We ran DFT-PBEsol on Cs2Au2ZnHgTe4 (C222) and found that its hole mass (harmonic mean over directions) is 0.527 m_e, its shear modulus (Hill average) is 4.66 GPa, its Young's modulus (Hill average) is 12.81 GPa, its highest zone-centre vibration of the computed cell is 194.8 cm⁻¹, its energy of mixing from CsAuHgTe2 and CsAuZnTe2 in the Cmme structure is 1.859 meV/atom and its Poisson's ratio (Hill average) is 0.374.
We ran DFT (LDA) on FrInO2 (I-42d) (-1% uniaxial strain along [100]) and found that its calculated band gap is 1.61 eV.
When NaLuO2 (P63/mmc) (-1% uniaxial strain along [1-100]) is calculated with DFT-PBEsol (remark: without LO-TO splitting), the top optical phonon is 509 cm-1.
When Sb4AlNAs4 (I-4) (-1% uniaxial strain along [110]) is calculated with DFT-PBEsol (remark: without LO-TO splitting), the top optical phonon is 384 cm-1.
When CuIr2 (P-3m1) is calculated with DFT-HSE06, the energy of formation is 0.09 eV/atom.
When CoCu2In2 (P3m1) is calculated with WC (remark: doubtful: it includes the strain energy of another functional's geometry), the energy of formation is 0.11 eV/atom.
When Mo2RhCo (Pmmm) is calculated with PET-OMat-S (machine-learned potential), the volume is 13.9 Å³/atom.
We ran MACE-MPA-0 (machine-learned potential) on LuScTiCo3 (C2/m) and found that its energy of formation is -0.31 eV/atom.
We ran DFT-r2SCAN on rhombohedral perovskite KNbO3 and found that its lowest optical phonon at the zone centre (negative if imaginary) is 185.2 cm⁻¹.
Experimentally, MgSiO3 (R-3) at ambient pressure has a highest zone-centre phonon of 802 cm⁻¹ (powder, 293 K, Raman spectroscopy). We ran DFT-r2SCAN on MgSiO3 (R3c) (at 1.5 GPa) (remark: without LO-TO splitting) and found that its top optical phonon is 866 cm-1.
When InGa3Al2P4As2 (Cm) is calculated with DFT-PBEsol, the hole mass (harmonic mean over directions) is 0.196 m_e, the shear modulus (Hill average) is 42.94 GPa, the Young's modulus (Hill average) is 108.5 GPa, the highest zone-centre vibration of the computed cell is 433.5 cm⁻¹, the energy of mixing from Ga2AlP2As and In2AlP2As in the Cm structure is 9.924 meV/atom and the Poisson's ratio (Hill average) is 0.264.
When F (I4/m) is calculated with HSE06+D3(BJ) (remark: without LO-TO splitting), the top optical phonon is 1099 cm-1.